PdPt3Al2 (space group P21/m), no spin
functional: DFT (PBE)
volume per atom: 14.9 Å³ per atom

Mg3TeSeS (space group Cc)
functional: r2SCAN meta-GGA
volume per atom: 27.2 Å³ per atom

La-Al compound LaAl2 (space group I4_1/amd)
functional: r2SCAN meta-GGA
volume per atom: 25.7 Å³ per atom

gold phosphide AuP (space group Imma)
functional: r2SCAN meta-GGA
volume per atom: 22.8 Å³ per atom

La2BrCl2 (space group C2/m)
functional: HSEsol
volume per atom: 32.8 Å³ per atom

niobium iridium germanide NbIrGe (space group Pnma)
functional: DFT (PBE)
volume per atom: 15.8 Å³ per atom
measured: volume 15.52 Å³/atom (diffraction)

titanium chloride TiCl3 (space group C2)
functional: r2SCAN+U+rVV10
volume per atom: 23.3 Å³ per atom
measured: TiCl3 (R-3): volume 24.04 Å³/atom (diffraction)

InGeTe3 (space group R-3)
functional: r2SCAN+rVV10
volume per atom: 31.9 Å³ per atom

calcium scandium zirconium nitride CaScZrN3 (space group P3m1)
functional: r2SCAN meta-GGA
volume per atom: 12.7 Å³ per atom

MoRuP (space group P-62m)
functional: r2SCAN meta-GGA
volume per atom: 13.5 Å³ per atom

(NH4)2MnCl6 (space group I4/m)
functional: r2SCAN+rVV10
volume per atom: 13.3 Å³ per atom

cesium chromium chloride Cs2CrCl5 (space group P4/mmm)
functional: r2SCAN+U
volume per atom: 33.7 Å³ per atom

lithium lead fluoride LiPbF3 (space group R3c)
functional: r2SCAN+rVV10
volume per atom: 11.9 Å³ per atom

U3Si2B4 (space group Cmmm)
functional: r2SCAN meta-GGA
volume per atom: 13.1 Å³ per atom

manganese niobium sulfide MnNbS3 (space group R32)
functional: r2SCAN+rVV10
volume per atom: 18.7 Å³ per atom

calcium titanium oxide CaTi2O4 (space group I4_122)
functional: r2SCAN meta-GGA
volume per atom: 11.7 Å³ per atom
measured: CaTi2O4 (Cmcm): volume 10.87 Å³/atom (diffraction)